DFT results

r²SCAN+rVV10 run on Ba2Ag2HfSe5 (C2/m) finished: shear modulus μ = 25 GPa, Young's modulus (Y) = 66 GPa
r²SCAN run on Ba3SrSb2O9 (P-1) finished: volume = 16.4 A^3/atom [measured: volume 16.27 Å³/atom (298 K, diffraction)]
HSE06 run on ordered Ge0.5Si0.5O2 (I-4) finished: calculated bandgap = 6.80 eV
r²SCANh run on CoAl2O4 (Fd-3m) finished: heat of formation = -2.84 eV/atom [measured: formation enthalpy -1948.9 kJ/mol (298 K)]
r²SCAN run on KCaF3 (Pm-3m) finished: heat of formation = -3.69 eV/atom
HSE06 run on RaInAlSe4 (P4/nbm) finished: calculated minimum direct energy gap = 2.88 eV, calculated energy gap including spin-orbit interaction = 2.53 eV
r²SCAN+rVV10 run on CrVO4-type TlPO4, (112) facet finished: semilocal electron affinity χ = E_vac − E_C = 6.95 eV, ionisation energy I at the semilocal level = 8.41 eV
r²SCAN+rVV10 run on Sc2Te5O13 (P-1) finished: shear modulus μ = 39 GPa, Young's modulus (Y) = 94 GPa
r²SCAN run on Ca3YPt4 (I4/mmm), (101) facet finished: WF = 2.72 eV
r²SCAN+rVV10 run on C3H3O3N7 (P-1), (010) facet finished: ionization energy = 6.07 eV
r²SCAN+U+rVV10 run on rhodochrosite (MnCO3) (R-3c) finished: ρ = 3.74 g cm⁻³, ΔE vs. competing phases = -173 meV atom⁻¹ [measured: density 3.7 g/cm³ (rhombohedral, single crystal)]
r²SCAN run on Ca4TiN4 (P-1), (011) facet finished: surface formation energy = 1.17 J m⁻²
r²SCAN run on Ge5Te6 (R-3m) finished: ρ = 6.13 g cm⁻³, ΔE vs. competing phases = 43 meV atom⁻¹, cohesive energy (E_coh) = 3.02 eV/atom, total DOS at the Fermi energy = 0.53 per eV per atom
r²SCAN+U run on Y2Ru2O7 (Fd-3m) (remark: the magnetic order is undecided) finished: largest atom-resolved magnetic moment = 1.28 Bohr magnetons, volume magnetization μ_0M = 0.00 T [measured: ordered moment 1.36 μB (cubic pyrochlore, for Ru, neutron powder diffraction)]
r²SCAN run on RbGdO2 (R-3m) finished: heat of formation = -2.86 eV/atom
the study of adsorption in BEEF-vdW (on RPBE's structures) run on Ta5GeB2 (I4/mcm), (001) surface finished: BEEF-vdW ensemble uncertainty in the H adsorption energy = 0.08 eV
HSE06 run on La4PtTe3 (Cmmm) finished: ρ = 7.21 g cm⁻³, ΔE vs. competing phases = 27 meV atom⁻¹
r²SCAN run on Cu2ZnTiSe4 (Pmn2_1) finished: bulk modulus = 69 GPa
r²SCAN run on ordered AlAs0.5P0.5 (P-4m2) finished: mean sound velocity (Debye average) = 4.38 km s⁻¹, maximum speed of sound in any direction = 7.37 km s⁻¹, min. single-crystal sound speed (all directions) = 3.28 km s⁻¹, longitudinal acoustic impedance of the polycrystalline aggregate = 21.2 MRayl, κ_min (Cahill, 300 K) = 0.92 W/m-K
PBEsol with Hubbard-I f levels run on SmPO4 (P6_422) finished: calculated energy gap within Hubbard-I (either gapless or with a 4f level as a gap edge) = 4.5 eV
r²SCAN run on BaMg4Ge3 (P4/mmm) finished: heat of formation = -0.49 eV/atom
r²SCAN run on Ti5TaC5 (C2/m) finished: net spin moment = 0.00 μ_B/atom
HSE06 run on Li2ZnSiS4 (Pmn2_1) finished: calculated bandgap = 4.09 eV [measured: Li2ZnSiS4 (orthorhombic): band gap 3.9 eV]
RPBE run on Sc2Zr3N4 (C2/m), (010) surface, slab: large finished: ΔE_CO* (RPBE) = -2.909 eV